{"formula": "K₂N₃I", "sg": "P4/mbm", "xc": "DFT-PBEsol", "remark": "without LO-TO splitting", "top zone-centre optical mode [cm-1]": 2177}
{"formula": "K2NbRuO6", "sg": "Fm-3m", "xc": "DFT (r2SCAN)", "lattice parameter a [angstrom]": 7.859, "ρ [g/cm^3]": 5.038, "mean NN distance [angstrom]": 2.113}
{"formula": "Cd₃Au₃Ag₂", "sg": "C2/m", "xc": "hybrid DFT (HSE06)", "DOS within ~0.4 eV of E_F [states/eV per atom]": 0.238, "frequency of the highest optical mode at Γ in the computed cell [cm-1]": 155.8}
{"formula": "Pb", "sg": "Im-3m", "experiment": "Pb (Fm-3m): density = 11.35 g/cm³ (rolled)", "xc": "DFT-PBEsol", "ρ [g/cm^3]": 11.55, "mean NN distance [angstrom]": 3.382, "lattice parameter a [angstrom]": 3.905, "min. NN distance for Pb [angstrom]": 3.382}
{"formula": "RbLiTeBr₆", "sg": "P312", "xc": "PET-MAD-S 1.6 (machine-learned potential)", "B_0 [GPa]": 11}
{"formula": "Pb₂SeTe", "sg": "R3̄m", "experiment": "PbSe0.5Te0.5 (alloy, Fm-3m): band gap = 0.3 eV (300 K, optical gap)", "xc": "DFT-PBEsol", "calculated band gap E_g [eV]": 0.40}
{"formula": "CoPt₂Cu", "sg": "Pmmm", "xc": "DFT (r2SCAN)", "DOS within ~0.2 eV of E_F [states/eV per atom]": 0.572, "mean carrier speed at the Fermi energy [10⁵ m/s]": 5.092, "spin polarization near E_F [%]": -43.59, "modulus of rigidity (Hill average) [GPa]": 83.65, "Young's modulus (Voigt–Reuss–Hill average) [GPa]": 222.4, "maximum site-projected spin moment [Bohr magnetons]": 2.246}
{"formula": "LiYS₂", "sg": "P4/mmm", "xc": "vdW-DF-cx", "average volume per atom [Å³/atom]": 19.9}
{"formula": "Mg₂YZn₄", "sg": "I4/mmm", "xc": "vdW-DF3-opt2", "average volume per atom [Å³/atom]": 18.0}
{"formula": "Al4N2PAs", "sg": "Cm", "xc": "DFT (LDA)", "DOS within ~0.4 eV of E_F [states/eV per atom]": 0.108}
{"formula": "Rh₂CuSn", "sg": "Fm3̄m", "case": "at the lattice parameters of Rh₂CuGe", "xc": "WC", "DOS within ~0.2 eV of E_F [states/eV per atom]": 0.350, "mean carrier speed at the Fermi energy [10⁵ m/s]": 5.652}
{"formula": "Zn₃S₂Te", "sg": "I4̄m2", "case": "+3.6% equibiaxial strain in (001)", "xc": "DFT (LDA)", "energy relative to the unstrained structure [meV/atom]": 14.09, "half-trace of the in-plane stress tensor (compression negative) [GPa]": 2.932}
{"formula": "Zn₃Au₄Sn", "sg": "Im3̄m", "xc": "PET-OMat-S (machine-learned potential)", "remark": "doubtful: the cell is unstable against strain in DFT", "modulus of rigidity (Hill average) [GPa]": 6.33, "Young's modulus (Voigt–Reuss–Hill average) [GPa]": 18.53, "elastic stiffness constant C11 [GPa]": 89.27, "elastic stiffness constant C12 [GPa]": 84.91, "elastic stiffness constant C44 [GPa]": 12.45, "Voigt-Reuss-Hill Poisson ratio ν_VRH": 0.464}
{"formula": "MgAl2TiO6", "sg": "R3", "xc": "rigid-ion Morse (force field)", "elastic stiffness constant C44 [GPa]": 80.81, "Voigt-Reuss-Hill Poisson ratio ν_VRH": 0.295, "polycrystalline longitudinal sound velocity [km/s]": 9.383, "isotropic aggregate V_S [km/s]": 5.063, "Θ_D (elastic) [K]": 797.6}
{"formula": "Ti4NbCo", "sg": "P4/mmm", "xc": "PET-OMat-S (machine-learned potential)", "average volume per atom [Å³/atom]": 16.0}
{"formula": "V₂B₃", "sg": "Cmcm", "case": "-2% equibiaxial strain in (001)", "experiment": "V2B3 (Cmcm): a = 3.06, b = 18.429, c = 2.984 Å (diffraction, on the paper's own axes)", "xc": "DFT (r2SCAN)", "lattice parameter a [angstrom]": 2.961, "length of lattice vector b [angstrom]": 17.97, "c lattice constant [angstrom]": 2.991, "ρ [g/cm^3]": 5.604, "mean NN distance [angstrom]": 1.911, "min. B–1NN distance [angstrom]": 1.697}